LiSrSb (space group P63/mmc) by DFT (r2SCAN) => optical permittivity ε$_{opt}$ 8.43
BiPt$_2$O$_4$ (space group I4$_1$/a) by DFT (r2SCAN) => cell volume per atom 12.8 Å3/atom
ErTeI (space group Pmmn), temperature: 300, carriers: holes, doping: 19 by derived from HSE06 and from r2SCAN's bands with HSE06's correction to the gap (with spin-orbit coupling) (remark: 4f levels left out) => calculated band-gap energy (incl. SOC) 1.59 eV
Ca$_2$SnGe$_3$Te$_6$ (space group Pm) by rev-vdW-DF2 => mass per unit volume 5.33 g/cc, decomposition energy (negative if stable) 46 meV per atom
BaPtGa$_3$ (space group I4mm) by r2SCAN+rVV10 => mass per unit volume 8.37 g/cc, decomposition energy (negative if stable) 3 meV per atom, atomisation energy per atom 4.20 eV atom⁻¹, density of states at the Fermi level 0.45 per eV per atom
KYS2 (space group R-3m) by DFT (r2SCAN) => cell volume per atom 25.9 Å3/atom; vs observed: volume = 25.54 Å³/atom (293 K, diffraction)
NaSeO$_2$F (space group Cc) by hybrid DFT (HSE06) => calculated bandgap energy 4.02 eV
YI$_3$ (yttrium iodide) (space group R$\bar{3}$) by r2SCAN, of the electrons alone, at long wavelengths => n$_{max}$ − n$_{min}$ 0.106, refractive index (RI) 2.027
RbClF$_2$ (space group R$\bar{3}$m) by r2SCAN+rVV10 => E$_{form}$ -1.85 eV atom⁻¹
Pd$_2$AuHg (space group I4/mmm) by DFT (r2SCAN) => total magnetic moment per atom 0.00 Bohr magnetons per atom
Na$_2$GeSeCl$_2$ (space group Pmn2$_1$) by hybrid DFT (HSE06) => calculated bandgap energy 1.18 eV
WNiOs$_2$ (space group Cmcm), element: Ni by DFT (r2SCAN) => average Ni 2p3/2 screening shift -0.29 eV
lautite (CuAsS) (space group Pnma) by r2SCAN+D4 => E$_{form}$ -0.24 eV atom⁻¹; vs observed: formation enthalpy = -64.11 kJ/mol, or -0.2215 eV/atom (298 K, EMF with Cu+ solid electrolyte)
NaVMoO$_6$ (space group P3) by DFT (r2SCAN) => ε(0) 19.6
AgBiCdSe3 (space group P3m1) by DFT (r2SCAN) => clamped-ion permittivity ε$_∞$ computed with the r2SCAN functional 16.01
NbNi4Ga4 (space group P63/mmc) by DFT (r2SCAN) => cell volume per atom 13.6 Å3/atom
LiWO3 (space group Pm-3m) by DFT (r2SCAN) => degree of current spin polarization (negative when minority-spin dominated) 0.0 %, minimum directional plasma frequency 5.43 eV, ħω_p (largest principal component) 5.43 eV, resistivity–MFP product 13.7 10⁻¹⁶ Ω m², product of bulk resistivity and mean free path along the most favourable axis 13.7 10⁻¹⁶ Ω m², product of bulk resistivity and mean free path along the least favourable axis 13.7 10⁻¹⁶ Ω m²
Rb$_2$Te$_3$ (space group Cmc2$_1$) by hybrid DFT (HSE06) => calculated bandgap energy 1.14 eV
Ba$_2$MoO$_5$ (space group P4mm) by DFT (r2SCAN) => E$_{form}$ -2.73 eV atom⁻¹
RbRh$_2$TaO$_6$ (space group R$\bar{3}$) by hybrid DFT (HSE06) => calculated bandgap energy 3.58 eV
CaHgBi (space group F$\bar{4}$3m) by DFT (PBEsol) => E$_{form}$ -0.47 eV atom⁻¹
SiO$_2$ (silica) (space group I4/m) by DFT (r2SCAN) => optical permittivity ε$_{opt}$ 2.15; vs observed: SiO2 (amorphous): electronic permittivity = 2.13
NaLi2TaO4 (space group C2/m) by DFT (r2SCAN) => E$_{form}$ -2.62 eV atom⁻¹
BaTlPbH (space group P3m1) by r2SCAN+rVV10 => total magnetic moment per atom 0.00 Bohr magnetons per atom
CaZn(SeCN)$_4$ (space group P1) by DFT (r2SCAN) (remark: without LO-TO splitting) => ω$_{max}$(Γ) 2187 cm-1
TaVH$_4$ (space group P3m1) by DFT (r2SCAN) => maximum local magnetic moment 0.79 μ_B, saturation magnetization 0.00 T, Fermi-level spin polarization magnitude 0.0 %, energy advantage of parallel spin alignment over the best alternative arrangement -15 meV per magnetic atom
Li2ZrS3 (space group Immm) by DFT (r2SCAN) => optical permittivity ε$_{opt}$ 7.19, wavenumber of the lowest optical phonon at the Γ point 26 cm-1, highest Γ-point phonon frequency including LO–TO splitting 435 cm-1, average frequency of the IR-active modes 27 cm-1
W$_3$Be$_2$ (space group P4/mbm) by DFT (r2SCAN) => mass per unit volume 15.31 g/cc, atomisation energy per atom 6.49 eV atom⁻¹, density of states at the Fermi level 0.245 per eV per atom
Li$_2$BeSiTe$_4$ (space group I$\bar{4}$) by DFT (r2SCAN) => E$_{form}$ -0.61 eV atom⁻¹
Hf$_3$Tc$_3$GaGe$_2$ (space group P$\bar{6}$2m) by DFT (r2SCAN) => total magnetic moment per atom 0.00 Bohr magnetons per atom
Na$_2$CaTe$_2$O$_8$ (space group P2) by DFT (r2SCAN) => cell volume per atom 15.7 Å3/atom
InGa2AsP2 (space group Cm) by r2SCAN+rVV10 => average effective mass of the heavier carrier 0.37 m₀